Simulation summary

| formula | symmetry | functional | cell volume per atom [A^3/atom] | experiment |
|---|---|---|---|---|
| CdV2O6 | Amm2 | r2SCAN | 17.2 | CdV2O6 (C2/m): volume 12.01 Å³/atom (diffraction) |